Computed values

DFT (r2SCAN) predicts that CoNi8Ir2 in C2/m has an E_f of 0.0 eV per atom. DFT (r2SCAN) predicts that Sc4Ni2IrZn in R-3m has an E_f of -0.6 eV per atom. DFT (r2SCAN) predicts that BaPt3As in Cmcm has an E_f of -0.7 eV per atom. r²SCAN+rVV10 predicts that LaP in P63/mmc has a n(La 5d) per atom summed over filled states of 1.9, a n(La 4f) per atom summed over filled states of 0.2, a centroid of the occupied La 4f PDOS (EF = 0) of -1.49 eV, a n(P 3p) per atom summed over filled states of 3.9 and a centroid of the occupied P 3p PDOS (EF = 0) of -1.92 eV. DFT (r2SCAN) predicts that Mg2Pd3Cu2 in C2/m has a plasma frequency of 6.28 eV, a √⟨v_F²⟩ of 8.07 ×10⁵ m/s, a resistivity–mean free path product (ρλ) of 10.6 ×10⁻¹⁶ Ω m², a minimum plasma energy ħω_p of 6.06 eV, a maximum plasma energy ħω_p of 6.54 eV and a resistivity–mean free path product along the best axis of 10.2 ×10⁻¹⁶ Ω m². r²SCAN+U predicts that AgNiScF6 in P-31c has a modulus of rigidity of 15.9 GPa, a Young's modulus of 43.4 GPa, a Poisson coefficient of 0.36, a volumetric mass density of 4.24 g/cm³, an inverse volume compressibility of 44.1 GPa and a universal anisotropy index A^U of 1.3. r²SCAN+U+rVV10 predicts that Fe(AsF3)2(AsF6)2 in P21/c has a 300 K effective density of valence-band states NV of 2.7e+21 per cm³, an energy separation to the next valence band of the same spin of 0.00 eV and a depth of the opposite-spin valence-band top below the VBM of 1.85 eV. DFT (r2SCAN) predicts that CaMgSi in P2_1/m has a b-axis hole effective mass of 0.17 m_0, a hole effective mass mh* at 11° to the [101] axis of 0.82 m_0 and a hole effective mass mh* at 19° to the [10−1] axis of 1.1 m_0. DFT (r2SCAN) gives SrCuAl in P4/nmm a resistivity × MFP, worst axis of 30.7 ×10⁻¹⁶ Ω m². r²SCAN shifted to the HSE06 gap predicts that Pr4B4O11F2 in C2/c has a n(0) of 1.84, an ion-clamped dielectric constant of 3.39, a 589 nm refractive index of 1.86, a zero-frequency electronic birefringence Δn(0) of 0.035, a birefringence at 589 nm of 0.036 and a Vd of 60. r²SCAN+U+rVV10 gives Cs3TlV2Br9 in C2/m a m*_DOS (electrons) of 10 m_0, a 300 K effective density of conduction-band states NC of 8.4e+20 per cm³, an energy offset of the next same-spin conduction band of 1.74 eV, a valence-band hole effective mass of 26 m_0, a DOS effective mass m*_DOS (holes) of 8.8 m_0 and a 300 K effective density of valence-band states NV of 6.6e+20 per cm³. DFT (r2SCAN) gives RbNa2NiO2 in I4/mmm a principal component of the electric field gradient at the oxygen site of -4.03 ×10²¹ V/m², an asymmetry parameter of the electric field gradient at O of 0.04, an unsigned quadrupole coupling constant (QCC) of O of 2.49 MHz and an O NQR frequency ν_NQR (highest line) of 0.748 MHz. DFT (r2SCAN) gives Ca2Au4Al3Ge in P-4m2 a ⟨q_Bader⟩(Ca) of 1.45 e, a ⟨q_Bader⟩(Au) of -1.96 e, a ⟨q_Bader⟩(Al) of 1.66 e and a ⟨q_Bader⟩(Ge) of 0.00 e. r²SCAN+U+rVV10 predicts that MoN2F5 in Immm has a n(Mo 4d) per atom summed over filled states of 3.1, a barycentre of the filled part of the Mo 4d band referenced to the valence band edge Ev of -5.13 eV, a n(N 2p) per atom summed over filled states of 3.0, a barycentre of the filled part of the N 2p band referenced to the valence band edge Ev of -4.08 eV, a n(F 2p) per atom summed over filled states of 5.4 and a barycentre of the filled part of the F 2p band referenced to the valence band edge Ev of -4.14 eV. DFT (r2SCAN) predicts that Nb12PtSn3 in Pmmm has a n(Sn 5p) per atom summed over filled states of 2.8 and a centroid of the occupied Sn 5p PDOS (EF = 0) of -3.37 eV. DFT (r2SCAN) gives Sr3Ag2Zn2P4 in P-3m1 a B/G ratio of 1.59, a longitudinal wave velocity of 4.89 km/s, a sound velocity vT (shear mode) of 2.86 km/s, a vm of 3.17 km/s, a TD of 335 K and a minimum lattice contribution to the thermal conductivity of 0.75 W m⁻¹ K⁻¹. r²SCAN+U predicts that Ca2CuF6 in P4_2/mnm has a principal component of the electric field gradient at the calcium site of 2.86 ×10²¹ V/m², an asymmetry parameter of the electric field gradient at Ca of 0.80, an unsigned quadrupole coupling constant (QCC) of Ca of 2.82 MHz, a Ca NQR frequency ν_NQR (highest line) of 0.564 MHz, a principal component of the electric field gradient at the copper site of 30.6 ×10²¹ V/m² and an asymmetry parameter of the electric field gradient at Cu of 0.23. DFT (r2SCAN) predicts that BaCrO4 in Pnma has a pressure coefficient of the band gap dE_g/dP of 3.0 meV/GPa, a computed dE_g/d ln V of -0.16 eV, a computed logarithmic volume derivative of the minimum direct bandgap of 0.14 eV and an inverse volume compressibility of 54.2 GPa. Experiment gives it a bulk modulus of 53.3 GPa (powder, synchrotron X-ray diffraction in a diamond-anvil cell with helium). DFT (r2SCAN) predicts that Y2Sc2Ge2O in I4/mmm has an unscreened Drude plasma energy of 2.53 eV, a smallest principal Drude plasma energy ħω_p of 2.17 eV, a lowest-energy plasmon of 14.84 eV, a total solar absorptance of an opaque surface of 56 %, a luminous transmittance T_lum for a 10 nm thin film of 29 % and a hyperbolic bandwidth of 0.00 eV. DFT (r2SCAN) predicts that BaMg3TiN4 in Cm has a bulk modulus K of 114 GPa. r²SCAN+rVV10 predicts that C2H7NS in Cc has a principal component of the electric field gradient at the nitrogen site of 2.51 ×10²¹ V/m², an asymmetry parameter of the electric field gradient at N of 0.06, an unsigned quadrupole coupling constant (QCC) of N of 1.24 MHz, a N NQR frequency ν_NQR (highest line) of 0.948 MHz, a principal component of the electric field gradient at the sulfur site of 22.1 ×10²¹ V/m² and an asymmetry parameter of the electric field gradient at S of 0.01. DFT (r2SCAN) predicts that PaTcIn in C2/m has a D(EF) of 0.57 per eV per atom. DFT (r2SCAN) gives PaOsPO in P4/nmm a ⟨q_Bader⟩(Pa) of 2.32 e, a ⟨q_Bader⟩(Os) of -0.44 e, a ⟨q_Bader⟩(P) of -0.56 e and a ⟨q_Bader⟩(O) of -1.32 e. r²SCAN shifted to the HSE06 gap predicts that Zn2BeO3 in Imm2 has a photon energy at which the direct absorption coefficient reaches 1 μm⁻¹ of 3.63 eV, a computed absorption onset relative to the band gap of 0.06 eV, a photon energy at which the direct absorption coefficient reaches 10 μm⁻¹ of 4.54 eV, a coefficient of direct absorption for 589 nm light of 0.00 per μm and an ideal solar cell efficiency for a 0.5 μm thick absorber with direct absorption only of 0.7 %. r²SCAN+rVV10 predicts that C6H9N3O2 in P2_1 has a ⟨q_Bader⟩(C) of 0.66 e, a ⟨q_Bader⟩(H) of 0.27 e, a ⟨q_Bader⟩(O) of -1.29 e and a ⟨q_Bader⟩(N) of -1.28 e. hybrid DFT (HSE06) gives K2AgSnCl8 in P-1 a computed lowest direct bandgap of 1.67 eV and a computed band gap with SOC of 1.62 eV. r²SCAN+rVV10 predicts that C12H10BiCl3N2 in P-1 has an elastic modulus c44 of 3.6 GPa, an elastic modulus c55 of 3.3 GPa, an elastic modulus c66 of 43.0 GPa, an elastic modulus c14 of 1.9 GPa, an elastic modulus c15 of 0.7 GPa and an elastic modulus c16 of 45.6 GPa. DFT (r2SCAN) predicts that Li3Ag3CuF8 in C2/m has an E_f of -2.1 eV per atom. r²SCAN+rVV10 gives CsCeGeTe3 in Cmcm an E_f of -1.0 eV per atom. DFT (r2SCAN) predicts that SrCaPd10 in Pmmm has an imaginary part of the dielectric constant due to interband transitions at 3 eV of 9.4 and an imaginary part of the dielectric constant due to interband transitions at 5 eV of 4.5. DFT (r2SCAN) predicts that Sc6IrAg5 in Cmmm has an imaginary part of the dielectric constant due to interband transitions at 3 eV of 8.5 and an imaginary part of the dielectric constant due to interband transitions at 5 eV of 6.7. DFT (r2SCAN) gives Sc3RhIn3Sn2 in P-62m a lightness (L*) of 76, a colour parameter a* of -4, a b* of -2 and a C*ab of 5.